Simulation summary

| compound | space group | system | expt. | theory | remark | result |
|---|---|---|---|---|---|---|
| GaAl2N3 | P-3m1 | - | GaAl2N3 (alloy, P63mc): band gap = 4.87 eV (film, optical transmittance and reflectance) | HSE06@PBE | - | calculated bandgap 4.2 eV |
| monoclinic MgZn3O4 | Pm, #6 | - | MgZn3O4 (alloy, P63mc): band gap = 3.83 eV (film, optical absorption) | SCAN | - | calculated maximum gap around the Fermi energy 1.695 eV; calculated E_LUMO − E_HOMO 1.695 eV |
| (110) HP3-silicon disulfide surface | - | 9.5-Å-thick slab | - | DFT-PBEsol | - | ionization potential 6.3 eV |
| calcite-type indium orthoborate | - | neutral In vacancy defect, 40 atoms per supercell | - | vdW-DF | - | total spin moment ms of the cell 3 Bohr magnetons; largest on-site spin moment 0.292 Bohr magnetons |
| (100) monoclinic indium sesquioxide surface | C2/m, #12 | 6.4-Å-thick slab | In2O3 (Ia-3): electron affinity = 4.5 eV | PBE0+D3(BJ) | - | electron affinity χ 4.7 eV |
| (11-20) trigonal Ga3AlN4 surface | P3m1, #156 | 7.9-Å-thick slab | - | DFT-PBEsol | - | average nearest-neighbor distance ⟨dNN⟩ 1.877 angstrom; extent of the slab's atomic coordinates along the surface normal 6.418 angstrom; minimum interatomic distance 1.791 angstrom |
| WMoSi4 | C2/m | (100) surface, 11.7 Å film | - | DFT-PBE | - | average DOS within approximately ±0.2 eV of the Fermi level 0.388 states/eV per atom |
| (100) orthorhombic TiVO4 surface | Cmmm, #65 | 12.9-Å-thick slab | - | DFT-PBEsol | - | work function φ 5.7 eV |
| (110) tetragonal CoNiSi4 surface | I41/amd, #141 | 3.8-Å-thick slab | - | DFT (LDA) | - | surface energy per unit area 1.9 J/m^2 |
| orthorhombic HfSnSi2O8 | Immm, #71 | - | - | DFT-PBEsol | - | electron effective mass 0.34 m_e |
| (010) orthorhombic Ta2Nb3N5 surface | Amm2, #38 | 7.4-Å-thick slab | - | PET-MAD-S 1.6 (machine-learned potential) | - | surface energy per unit area 3.5 J/m^2 |
| WMo2 | Fmmm | (010) surface, 11.1 Å film | - | DFT (LDA) | doubtful: it includes the strain energy of another functional's geometry | surface energy per unit area 3.3 J/m^2 |
| Cu2InGaSe4 | I-4 | Ge substituting for Ga, 1 in 4 | - | WC | - | calculated E_LUMO − E_HOMO 0.000 eV |
| HfSiC2 | P3m1 | - | - | DFT (LDA) | - | unit-cell parameter a 3.334 angstrom; c-axis length 5.284 angstrom; mass density 7.527 g/cc; average nearest-neighbor distance ⟨dNN⟩ 1.934 angstrom; avg. distance from Si to its 4 NNs 1.952 angstrom |
| trigonal AgGaSeTe | P3m1, #156 | - | - | DFT-PBEsol | - | volume 22 A^3/atom |
| monoclinic Sb4AsTe4Br | Cm, #8 | ultrathin sheet, 1 monolayer | - | PBE+D3(BJ) | - | formation energy from the elements -0.1 eV per atom |
| HfZrN | Cmmm | (100) surface, 7.5 Å film | - | SevenNet-0 (machine-learned potential) | - | surface energy per unit area 1.6 J/m^2 |
| rhombohedral Ca2NI | R-3m, #166 | - | - | PET-OMat-S+D3(BJ) (machine-learned potential) | - | volume 22 A^3/atom |
| Hf2ZrGeSi2N8 | C2 | - | - | AM05 | - | calculated bandgap 1.7 eV |
| tetragonal Li2GaPTe | P4/mmm, #123 | - | - | SevenNet-0 (machine-learned potential) | - | C44 10.59 GPa; polycrystalline Poisson's ratio ν (Hill average) 0.312 |
| (11-20) eta-Hf3N2 surface | - | 11.2-Å-thick slab | - | DFT-PBEsol | - | average DOS within approximately ±0.2 eV of the Fermi level 0.461 states/eV per atom |
| (0001) hexagonal gadolinium(III) oxide surface | P-3m1, #164 | 11.7-Å-thick slab | - | DFT-PBEsol | - | average nearest-neighbor distance ⟨dNN⟩ 2.298 angstrom; extent of the slab's atomic coordinates along the surface normal 10.00 angstrom; minimum interatomic distance 2.227 angstrom |
| sphalerite-type cadmium telluride | - | - | volume = 34.01 Å³/atom (diffraction) | DFT-PBE | - | volume 36 A^3/atom |
| orthorhombic PbSiGe2 | Pmn21, #31 | neutral antisite Pb on the Si sublattice, 32 atoms per supercell | - | DFT-r2SCAN | - | average DOS within approximately ±0.4 eV of the Fermi level 0.087 states/eV per atom |